First-principles data

fcc silver, at 20 GPa
functional: r²SCAN
volume: 15.1 Å³/atom
experiment: Ag (Fm-3m) at ambient pressure: volume 17.06 Å³/atom (diffraction)

B2 YCu
functional: PBEsol
density of states within about 0.2 eV of the Fermi level: 0.567 states/eV per atom
mean Fermi velocity: 5.987 10⁵ m/s
Drude plasma energy (mean over directions): 5.229 eV
resistivity times mean free path, ρλ (mean over directions): 11.13 10⁻¹⁶ Ω m²

tetragonal TiAg [P4/nmm], on the lattice of TiCd
functional: PBEsol
resistivity times mean free path, ρλ (along c): 15.67 10⁻¹⁶ Ω m²

Cs2TiCl6 [Fm-3m], +0.8% biaxial strain in the (001) plane
functional: r²SCAN
energy relative to the unstrained cell: 0.004 meV/atom
mean in-plane stress, positive in tension: 0.147 GPa

V3Co [Pm-3n]
functional: MACE-MPA-0 (machine-learned potential)
formation energy: -0.18 eV/atom

B1 lead(II) sulfide, +3% biaxial strain in the (001) plane
functional: r²SCAN
density: 7.077 g/cm³
mean distance to the nearest neighbour: 2.965 Å
shortest distance from S to its first shell of neighbours: 2.965 Å
longest distance from S to its first shell of neighbours: 3.077 Å
strain normal to the (001) plane: -0.752 %
experiment: unstrained PbS (cubic, Fm-3m): density 7.6 g/cm³ (298 K)

B2 CoAl [Pm-3m]
functional: LDA
elastic constant C44: 157.2 GPa
Poisson's ratio (Hill average): 0.252
longitudinal speed of sound in a polycrystal: 7.559 km/s
transverse speed of sound in a polycrystal: 4.353 km/s
elastic Debye temperature: 647.8 K
experiment: Debye temperature 630 K (calorimetric, adiabatic low-temperature calorimetry)

CaMgGe2O6 [R-3]
functional: PET-OMAD-S (machine-learned potential)
bulk modulus: 112 GPa

AlB2-type TaB2 [P6/mmm], at 3 GPa
functional: PBEsol
lattice constant a: 3.079 Å
lattice constant c: 3.276 Å
density: 12.50 g/cm³
mean distance to the nearest neighbour: 1.991 Å
shortest distance from B to its first shell of neighbours: 1.778 Å
longest distance from B to its first shell of neighbours: 1.778 Å
experiment: TaB2 (P6/mmm) at ambient pressure: density 12.6 g/cm³ (298 K); TaB2 (hexagonal, P6/mmm) at ambient pressure: a = 3.078 Å

tetragonal PtAu [P4/mmm]
functional: PBE
energy of mixing from Pt and Au in the Fm-3m structure: 79.05 meV/atom

L10 PtZn, at 7.5 GPa
functional: optB88-vdW
remark: without LO-TO splitting
highest zone-center phonon frequency: 210 cm-1

rhombohedral K2SrC2O6 [R-3m]
functional: PBEsol
remark: without LO-TO splitting
highest zone-center phonon frequency: 1415 cm-1

trigonal Pd2AuInSn [P3m1]
functional: PET-MAD-S 1.6 (machine-learned potential)
bulk modulus: 107 GPa

GaAl2P2N [Cm]
functional: PBEsol
longitudinal speed of sound in a polycrystal: 7.513 km/s
transverse speed of sound in a polycrystal: 4.222 km/s
elastic Debye temperature: 549.5 K

tetragonal B2NP [P-4m2]
functional: PBE
volume: 8.8 Å³/atom

AlB2-type yttrium diboride, -1% uniaxial strain along [11-20]
functional: PBEsol
lowest optical phonon at the zone centre (negative if imaginary): 355.1 cm⁻¹
electron-phonon coupling constant λ: 0.383
electrons' mean free path at 300 K: 10.05 nm